## Mo2Co2NiSi4 in P3m1, trigonal, (0001)-plane biaxial strain: +3%
PBEsol results
remark: doubtful: the k-mesh, or the interpolation on it, may be too coarse
DOS near EF (about ±0.2 eV): 0.646 states/eV per atom

## ordered Hf0.5Zr0.5N in C2, monoclinic
r2SCAN results
mean atomic volume: 11.8 Å^3/atom

## W4Re in R-3m, rhombohedral
LDA results
DOS near EF (about ±0.2 eV): 0.666 states/eV per atom

## CoNi2Fe3 in P3m1
PBEsol results
crystal density: 8.753 g cm⁻³
mean nearest-neighbour distance: 2.394 Å
unit-cell edge length a: 3.942 Å
cell parameter along the c axis: 4.846 Å
average Fe-site bond length (14 nearest neighbors): 2.581 Å

## Nb2CrSi6 in C222
PBE results
E_f: -0.41 eV atom⁻¹

## In4Al2P3As3 in Pmm2, orthorhombic
PET-OMAD-S (machine-learned potential) results
E_f: -0.28 eV atom⁻¹

## ordered Ge0.25Si0.75O2 in P2/m, monoclinic, ε_[100] = +2%, uniaxial
PBEsol results
mean atomic volume: 8.3 Å^3/atom

## γ-Y2Si2O7
SevenNet-0 (machine-learned potential) results
mean atomic volume: 13.3 Å^3/atom
measured: Y2Si2O7 (C2/m): volume 12.92 Å³/atom (280 K, diffraction)

## ordered Cd0.2Hg0.2Zn0.6S in R3m, rhombohedral, (0001)-plane biaxial strain: +0.8%
MS2 results
computed min. direct gap: 1.049 eV

## ordered CuIn0.5Ga0.5O2 in P-3m1, trigonal, ε_[1-100] = +2.4%, uniaxial
r2SCAN results
remark: doubtful
mh* (harmonic average over directions): 2.801 mₑ

## Sr2TiSnO6 in P4/mmm, tetragonal
r2SCAN results
mean atomic volume: 12.7 Å^3/atom

## Na2ZnSnO4 in P1, triclinic
MACE-MPA-0+D3(BJ) (machine-learned potential) results
polycrystalline transverse sound velocity: 3.290 km s⁻¹
Debye temperature (elastic): 480.8 K